Computed values

In3Sb [#25], -1.2% biaxial strain in the (100) plane by LDA → avg. in-plane stress (+ = tension) -1.100 GPa
In4P3As [Pm] by r²SCAN → bulk elastic modulus 65 GPa
rhombohedral RbGeI3 [R3m], +1.5% biaxial strain in the (10-10) plane by rSCAN (remark: doubtful: the k-mesh, or the interpolation on it, may be too coarse) → calculated minimum direct energy gap 1.250 eV
B12Ho6Ni5Sm2 [#12] by GGA-PBE → unit-cell edge length a 27.12 Å, unit cell dimension b 3.632 Å, length of lattice vector c 7.241 Å, β angle of the conventional unit cell 105.3 degrees
O2Si [#15], +1.6% uniaxial strain along [001], other dimensions held by GGA-PBEsol → calculated minimum direct energy gap 5.634 eV; vs observed: unstrained O2Si (P42/mnm): optical gap = 8.75 eV (single crystal, 290 K, optical absorption threshold)
TaTiSi2 [Cmmm] by GGA-PBE → enthalpy of formation -0.38 eV atom⁻¹
CdMgO6Sn2 [#146] by LDA (remark: doubtful: it includes the strain energy of another functional's geometry) → enthalpy of formation -2.05 eV atom⁻¹
Al3In2P3Sb2 [Cm] by GGA-PBE (remark: doubtful) → hole effective mass (harmonic mean over directions) 0.168 m₀